First-principles data

With HSE06@PBE, we obtain for rhombohedral TaLaMg2O6 [R-3, rhombohedral] ((0001) biaxial strain, ε = -2%) a calculated band gap of 6.25 eV.

Calculations on monoclinic MgH4ZnO4 [P2/m, monoclinic] ((100) biaxial strain, ε = -1.2%) with HSE06@PBE yield a calculated band gap of 5.15 eV.

With r2SCAN, we obtain for LiMgGa2 [P2/m] a calculated band gap of 0.00 eV.

With PBE+D3, we obtain for rhombohedral LiHAs2O6 [R32, rhombohedral] a calculated band gap of 0.45 eV.

Calculations on trigonal Ge2V2Te5 [P-3m1, trigonal] (ordering with P-3m1 symmetry, 0% of pairs unlike) with HSEsol yield a calculated band gap of 0.00 eV.

Calculations on hexagonal Li3Mn2La [P6/mmm, hexagonal] (uniaxial strain ε = +1.2% along [1-100]) with PBEsol yield a calculated band gap of 0.00 eV.

With PBEsol, we obtain for orthorhombic ZnGeN2 [Pna21] a calculated band gap of 1.84 eV. Experiment gives ZnGeN2 (Pna21) a band gap of 3.3 eV (orthorhombic).

Calculations on a 2D sheet of Sn2PbBaF8 (+3% in-plane biaxial strain) with HSE06 yield a calculated band gap of 5.42 eV.

Calculations on SnSiO4 [C2] with HSE06@PBE yield a calculated band gap of 4.13 eV.

With PBE, we obtain for trigonal magnesium tin nitride (MgSnN2) [P3m1, trigonal] (using the MgGeN2 cell parameters) a calculated band gap of 0.35 eV. As measured, unstrained MgSnN2 (alloy, Fm-3m) has a band gap of 2.3 eV.

Calculations on monoclinic AlInCu2O4 [C2/m, monoclinic] (uniaxial strain ε = -0.5% along [100]) with LDA yield a calculated band gap of 1.02 eV.

With optB88-vdW, we obtain for Hf3VCN3 [Amm2] (spins alternating (100) planes) a calculated band gap of 0.00 eV.

Calculations on h-BN-type magnesia with HSE06 yield a calculated band gap of 4.87 eV. When MgO (Fm-3m) is measured, the band gap is 7.8 eV.

Calculations on rhombohedral Ga3InO6 [R3, rhombohedral] ((0001) biaxial strain, ε = -0.8%) with r2SCAN yield a calculated band gap of 2.91 eV. Measurements on (In0.25Ga0.75)2O3 (alloy) find a band gap of 4.55 eV (film).

Calculations on rhombohedral Ga3AlO6 [R3, rhombohedral] with HSE06@PBE yield a calculated band gap of 4.66 eV. As measured, Al0.5Ga1.5O3 (alloy, monoclinic beta, C2/m) has a band gap of 5.15 eV (film, XPS energy loss onset).

With PBE, we obtain for HfZrN [Cmmm] (-1.6% biaxial strain in the (100) plane) a calculated band gap of 0.00 eV.

Calculations on rhombohedral TiHfPb2O6 [R3m, rhombohedral] with r2SCAN yield a calculated band gap of 2.93 eV.

Calculations on TaVNbCN2 [Amm2] (+1.5% biaxial strain in the (010) plane) with SCAN yield a calculated band gap of 0.00 eV.

With PBEsol, we obtain for cubic CdLi3 [Fm-3m, cubic] (uniaxial strain ε = -0.75% along [111]) a calculated band gap of 0.00 eV.

Calculations on rhombohedral Li2SbNbO6 [R-3, rhombohedral] (uniaxial strain ε = +0.75% along [0001]) with HSE06@PBE yield a calculated band gap of 4.70 eV.

Calculations on monoclinic Sn4AsF4Cl [Cm, monoclinic] ((010) biaxial strain, ε = +1%) with vdW-DF2 yield a calculated band gap of 0.51 eV.

Calculations on rhombohedral Ag3La [R-3m, rhombohedral] (at 12 gigapascals) with PBE yield a calculated band gap of 0.00 eV.

With HSE06, we obtain for trigonal GeSi3 [P3m1, trigonal] ((10-10) biaxial strain, ε = +2%) a calculated band gap of 0.78 eV.

With PBE0@PBE, we obtain for trigonal GaAl5P6 [P31m, trigonal] (using the Al5GaAs6 cell parameters) a calculated band gap of 2.99 eV.